Zn3CdTe4 in Amm2 by SevenNet-l3i5 (machine-learned potential) -> wavenumber of the lowest-lying optical phonon at the Brillouin zone centre (negative if imaginary) 17.37 cm-1
Pt<sub>2</sub>TiZrCa in I-4m2 by GGA-PBEsol -> wavenumber of the lowest-lying optical phonon at the Brillouin zone centre (negative if imaginary) 97.56 cm-1, phonon-limited basal-plane resistivity at room temperature 24.79 μΩ-cm, c-axis electron-phonon resistivity at room temperature 21.49 μΩ-cm, EPC constant λ 0.215, electron mean free path at room temperature 10.49 nm
GaRuMg in Pmmm by vdW-DF-C09 -> near-Fermi-level density of states (DOS, window half-width ≈ 0.2 eV) 0.596 states/eV per atom, Fermi-surface average of v<sub>F</sub> 4.499 10⁵ m/s, isotropic shear modulus μ (Hill approximation) 52.28 GPa, VRH-averaged elastic modulus E 134.8 GPa, ν (Hill average) 0.289, polycrystalline P-wave velocity 5.444 km/s
wolframite-type MoMgO<sub>4</sub>, -1.2% biaxial strain parallel to (001) by r²SCAN -> wavenumber of the lowest-lying optical phonon at the Brillouin zone centre (negative if imaginary) 113.3 cm-1, average ε<sub>∞</sub> 4.548, n<sub>avg</sub> (long-wavelength limit, mean over directions) 2.133; vs measured: unstrained MoMgO4 (C2/m): refractive index 1.84 (powder, at 589 nm, greatest principal value, grain immersion in white light)
Li<sub>5</sub>BrI<sub>4</sub> in I4/mmm by r²SCAN -> electron effective mass 0.35 m_e
Sn<sub>4</sub>Se<sub>3</sub>Te in R-3m, +1.5% biaxial strain parallel to (0001) by optB88-vdW -> V/N 30.6 A^3/atom
Ga<sub>3</sub>InP<sub>3</sub>As in R3m by r²SCAN (remark: without LO-TO splitting) -> highest optical phonon frequency at Γ 371 cm-1
InGeSb in Cm, on the lattice of InGeBi by GGA-PBEsol -> average nearest-neighbor distance ⟨d<sub>NN</sub>⟩ 2.992 Å, average Sb-site bond length (13 nearest neighbors) 3.341 Å